DFT results

formula	space group	system	method	remark	result	experiment
ZrAl3-type InPd$_{3}$	I4/mmm	-	PET-OMat-S (machine-learned potential)	-	lowest optical phonon at the zone centre (negative if imaginary) 95.32 cm⁻¹	-
HfSnF$_{6}$	Fm$\bar{3}$m	-	HSE06 hybrid DFT	-	computed band gap 5.8 eV	-
cadmium selenide	Fm$\bar{3}$m	-	r2SCAN meta-GGA	-	density of states within about 0.2 eV of the Fermi level 0.174 states/eV per atom; mean Fermi velocity 3.139 10⁵ m/s	-
Ga$_{2}$S$_{2}$Te	I4$_{1}$md	+3% strain along [100], no Poisson relaxation	DFT (PBEsol)	-	static dielectric constant 9	-
CuAlTe2	Pm	at 0.5 GPa	HSE06+D3(BJ)	doubtful; without LO-TO splitting	highest zone-center phonon frequency 367 cm-1	-
SnSrCs$_{2}$Cl$_{6}$	Fm$\bar{3}$m	-	vdW-DF-cx	-	computed smallest direct gap 3.605 eV	-
InScN$_{2}$	Pmn2$_{1}$	-	DFT (PBEsol)	-	transverse speed of sound in a polycrystal 2.952 km/s; elastic Debye temperature 402.8 K	-
AgPd$_{5}$Se	P4/mmm	-	r2SCAN+rVV10	doubtful	density of states within about 0.2 eV of the Fermi level 0.475 states/eV per atom	-
Sc3Sb2Te	P-3m1	-	HSE06 hybrid DFT	-	density of states within about 0.2 eV of the Fermi level 0.315 states/eV per atom	-
Sc2RuNi	P4/mmm	-	PET-OMAD-S (machine-learned potential)	-	elastic constant C44 46.69 GPa; Poisson's ratio (Hill average) 0.306; longitudinal speed of sound in a polycrystal 5.417 km/s; transverse speed of sound in a polycrystal 2.861 km/s; elastic Debye temperature 381.3 K	-
SnZnTe$_{2}$	R$\bar{3}$m	-	r2SCAN meta-GGA	-	formation energy -0.2 eV/atom	-
α-magnesium	-	-	CHGNet 0.3.0 (machine-learned potential)	-	volume 23 Å³/atom	volume 23.24 Å³/atom (diffraction)
Pt$_{2}$ZrS$_{2}$Te$_{4}$	P3m1	-	rVV10	-	volume 25 Å³/atom	-
ScNiAs	F-43m	-1% biaxial strain in the (001) plane	r2SCAN meta-GGA	-	lowest optical phonon at the zone centre (negative if imaginary) 209.6 cm⁻¹; mean lattice thermal conductivity at 300 K 15.96 W/(m K); lattice thermal conductivity across the c axis at 300 K 16.27 W/(m K); lattice thermal conductivity along the c axis at 300 K 15.33 W/(m K); mean lattice thermal conductivity at 300 K with a single isotope of each element 16.47 W/(m K)	-
CuW$_{2}$	P$\bar{3}$m1	-	BEEF-vdW	-	density of states within about 0.2 eV of the Fermi level 0.702 states/eV per atom; mean Fermi velocity 4.166 10⁵ m/s; Drude plasma energy (mean over directions) 5.216 eV; Drude plasma energy (in the basal plane) 4.784 eV; Drude plasma energy (along c) 5.987 eV; resistivity times mean free path, ρλ (mean over directions) 9.488 10⁻¹⁶ Ω m²	-
HfYN	P$\bar{6}$m2	-	DFT (PBEsol)	-	volume 17 Å³/atom	-
Ca3SnGe2Te6	P1	-	AM05	doubtful: it includes the strain energy of another functional's geometry	formation energy -0.9 eV/atom	-
Si2N2O	Cmc21	-1.6% biaxial strain in the (100) plane	r2SCAN+D3(BJ)-ATM	-	volume 11 Å³/atom	unstrained Si2N2O (Cmc21): volume 11.70 Å³/atom (diffraction)
Cd2I3Cl3	C2	-	DFT (PBEsol)	-	formation energy -0.8 eV/atom	-
HfYLa$_{2}$	Pmmm	-	AM05	-	formation energy 0.2 eV/atom	-
NaC	Immm	-	DFT (PBEsol)	-	lowest optical phonon at the zone centre (negative if imaginary) 158.6 cm⁻¹	-
chalcopyrite CuAlS2	I-42d	-	PET-OMAD-S (machine-learned potential)	-	formation energy -0.8 eV/atom	-
WPt	Pmma	-	MS-PBEl	-	density of states within about 0.2 eV of the Fermi level 0.634 states/eV per atom; mean Fermi velocity 4.052 10⁵ m/s	-
AgCa$_{2}$LiBr$_{6}$	R3	uniaxial strain ε = +3% along [1$\bar{1}$00]	r2SCAN meta-GGA	-	volume 29 Å³/atom	-
IrNiRu$_{2}$Sr$_{2}$As$_{4}$	C222	(010) plane strained biaxially by -3.6%	r2SCAN+SOC	-	volume 19 Å³/atom	-
Al$_{2}$TaTi	Cmmm	-	DFT (PBEsol)	-	formation energy -0.3 eV/atom	-
Ag$_{2}$Ti	P6/mmm	-	HSE06 hybrid DFT	-	volume 17 Å³/atom	-
CaCd3Zn	I4mm	-	AM05	-	volume 23 Å³/atom	-
W$_{2}$MoTa	Fm$\bar{3}$m	-	r2SCAN meta-GGA	-	electrons' mean free path at 300 K 19.33 nm	-
Sn$_{2}$Co$_{2}$Sr	I4/mmm	-	HSE06 hybrid DFT	-	bulk modulus 77 GPa	-
V$_{3}$NbO$_{10}$	Pm	-	r2SCAN+D3(BJ)	-	mean distance from V to its 5 nearest neighbours 1.829 Å; mean distance from Nb to its 5 nearest neighbours 1.951 Å	-
Al$_{2}$NiAuTi$_{2}$	P$\bar{6}$m2	-	r2SCAN meta-GGA	-	formation energy -0.5 eV/atom	-